Calculated properties

β-silver selenide / DFT-PBEsol / lattice constant a 4.496 Å / lattice constant b 6.919 Å / lattice constant c 7.349 Å; vs experiment: a = 4.336, b = 7.072, c = 7.779 Å (powder, 300 K, synchrotron XRD, on the paper's own axes)